First-principles data

In experiments on unstrained NbCu3S4 (P-43m), the highest zone-centre phonon is 440 cm⁻¹ (infrared reflectivity). Within MACE-MPA-0 (machine-learned potential), sulvanite NbCu3S4 (-1% [001] uniaxial strain) (remark: without LO-TO splitting) is found to have a highest Γ-point phonon frequency of 409 cm⁻¹.
Within PET-OMat-S (machine-learned potential), IrMoSi in F-43m (remark: without LO-TO splitting) is found to have a highest Γ-point phonon frequency of 290 cm⁻¹.
ZnCd2S2Se in I-4m2 (+1% (001) biaxial strain, out-of-plane dimension fixed) was studied in GGA-PBEsol (remark: without LO-TO splitting), where its highest Γ-point phonon frequency equals 285 cm⁻¹.
Within GGA-PBE, AlLuO3 in R32 (remark: without LO-TO splitting) is found to have a highest Γ-point phonon frequency of 674 cm⁻¹.
GeTi2O6 in C2 was studied in rigid-ion Morse (force field) (remark: doubtful; without LO-TO splitting), where its highest Γ-point phonon frequency equals 1006 cm⁻¹.
Measurements on unstrained TiO2 (rutile, P42/mnm) find a highest zone-centre phonon of 24.78 THz (B2g mode, Raman scattering). Within GGA-PBEsol, TiO2 in I-42d (cell parameters taken from SnO2) (remark: without LO-TO splitting) is found to have a highest Γ-point phonon frequency of 976 cm⁻¹.
Within rVV10, AlB2N3 in Fmm2 (remark: without LO-TO splitting) is found to have a highest Γ-point phonon frequency of 1170 cm⁻¹.
AlVLa2O6 in P4/mmm was studied in PET-OMat-S (machine-learned potential) (remark: without LO-TO splitting), where its highest Γ-point phonon frequency equals 702 cm⁻¹.
Al3PAs2 in I-4m2 (uniaxially strained by -2.25% along [100], zero transverse strain) was studied in GGA-PBE (remark: without LO-TO splitting), where its highest Γ-point phonon frequency equals 428 cm⁻¹.
ordered GaP0.875Sb0.125 in Cm was studied in PET-OMat-S (machine-learned potential) (remark: without LO-TO splitting), where its highest Γ-point phonon frequency equals 362 cm⁻¹.
LiBiO3 in R-3c (on the lattice of LiNbO3) was studied in GGA-PBE (remark: without LO-TO splitting), where its highest Γ-point phonon frequency equals 731 cm⁻¹.
Within rVV10, NbV in Pm-3m (on the lattice of NbW) (remark: without LO-TO splitting) is found to have a highest Γ-point phonon frequency of 208 cm⁻¹.
Within r²SCAN+D3(BJ), CaHBr in P4/nmm (biaxial ε_∥ = +2%, (001) plane) (remark: without LO-TO splitting) is found to have a highest Γ-point phonon frequency of 1023 cm⁻¹.
Within RPBE, LaLiCs2I6 in Fm-3m (remark: without LO-TO splitting) is found to have a highest Γ-point phonon frequency of 175 cm⁻¹.
In2GaSbAs2 in I-4m2 was studied in GGA-PBE (remark: without LO-TO splitting), where its highest Γ-point phonon frequency equals 219 cm⁻¹.
Within GGA-PBE, CsCl-type RuSi in Pm-3m (cell parameters taken from RuAl) (remark: without LO-TO splitting) is found to have a highest Γ-point phonon frequency of 160 cm⁻¹.
Within PBE+D3(BJ), WSTe in R3m (remark: without LO-TO splitting) is found to have a highest Γ-point phonon frequency of 392 cm⁻¹.
Within GGA-PBEsol, AlScO3 in R3c (-1.2% [0001] uniaxial strain) (remark: without LO-TO splitting) is found to have a highest Γ-point phonon frequency of 709 cm⁻¹.
VLaBa2O6 in C2/m was studied in GGA-PBEsol (remark: without LO-TO splitting), where its highest Γ-point phonon frequency equals 746 cm⁻¹.
A two-dimensional (2D) nanosheet of TaS2 (isotropic in-plane strain of +1.5%) was studied in GGA-PBEsol (remark: without LO-TO splitting), where its highest Γ-point phonon frequency equals 389 cm⁻¹.
Within LDA, CuAu-I ordered In0.5Ga0.5As in P-4m2 (P = 6 GPa) (remark: without LO-TO splitting) is found to have a highest Γ-point phonon frequency of 283 cm⁻¹.
InPO4 in I4_1/amd was studied in GGA-PBEsol (remark: without LO-TO splitting), where its highest Γ-point phonon frequency equals 1026 cm⁻¹.
WSe3 in P-421m was studied in PBE+D3(BJ) (remark: without LO-TO splitting), where its highest Γ-point phonon frequency equals 298 cm⁻¹.
When ZrO2 (P42/nmc) is measured, the highest zone-centre phonon is 648 cm⁻¹ (tetragonal, powder, Raman spectroscopy). ZrO2 in P42/nmc was studied in vdW-DF-cx (remark: without LO-TO splitting), where its highest Γ-point phonon frequency equals 645 cm⁻¹.